V₅Mn₂Zn₃ (Pmma)
functional: r2SCAN meta-GGA
volume per atom: 13.5 Å³ per atom

Nb4AlC2 (Cmcm)
functional: r2SCAN meta-GGA
volume per atom: 14.0 Å³ per atom

TaFe₂Rh (P4/mmm)
functional: r2SCAN meta-GGA
volume per atom: 13.7 Å³ per atom

Ti₂GeWN₆ (P2₁/c)
functional: r2SCAN meta-GGA
volume per atom: 12.2 Å³ per atom

Nb₂Ni₃P₄ (P6̄2m)
functional: r²SCAN+rVV10
volume per atom: 13.3 Å³ per atom

CoNi₇ (P6̄m2)
functional: r2SCAN meta-GGA
volume per atom: 10.6 Å³ per atom

Ni2TiO5 (P1)
functional: r²SCAN+U
volume per atom: 9.8 Å³ per atom

CoSnWO6 (P-1)
functional: r²SCAN+U+rVV10
volume per atom: 11.3 Å³ per atom

In6B (Cm)
functional: r2SCAN meta-GGA
volume per atom: 25.8 Å³ per atom

ThNi5 (P6/mmm)
functional: r2SCAN meta-GGA
volume per atom: 13.7 Å³ per atom
lab value: volume = 13.96 Å³/atom (diffraction)

Ge2MoO7 (Cmmm)
functional: r²SCAN+rVV10
volume per atom: 11.4 Å³ per atom

Nd₂Tb₄O₈(O₂) (P2/m)
functional: r2SCAN meta-GGA
volume per atom: 14.1 Å³ per atom

LaYCo₂C₂ (P4̄m2)
functional: r2SCAN meta-GGA
volume per atom: 16.4 Å³ per atom

K₂Fe₂TiO₆ (C222₁)
functional: HSE06 hybrid DFT
volume per atom: 18.0 Å³ per atom

CoTa₂O₇ (P2₁/m)
functional: r²SCAN+U+rVV10
volume per atom: 11.2 Å³ per atom

CrAgGe₂ (P1)
functional: r2SCAN meta-GGA
volume per atom: 18.7 Å³ per atom

RhTi₄N₃ (I4mm)
functional: r2SCAN meta-GGA
volume per atom: 10.9 Å³ per atom

AuMoN (P3̄1m)
functional: r2SCAN meta-GGA
volume per atom: 12.9 Å³ per atom

Li₄NbV₂Mo₅N₁₂ (P321)
functional: r2SCAN meta-GGA
volume per atom: 9.2 Å³ per atom

NH4Cu2F5·NH3 (Cc)
functional: r²SCAN+rVV10
volume per atom: 9.0 Å³ per atom

GaAl4N5 (P3m1)
functional: r2SCAN meta-GGA
volume per atom: 10.6 Å³ per atom

Er₈Mn₃Mo₅O₂₈ (C2)
functional: r²SCAN+U
volume per atom: 12.1 Å³ per atom

RuNb₂O₆ (I4/mmm)
functional: r2SCAN meta-GGA
volume per atom: 10.0 Å³ per atom

Ti3Te7 (C2/m)
functional: r²SCAN+rVV10
volume per atom: 28.2 Å³ per atom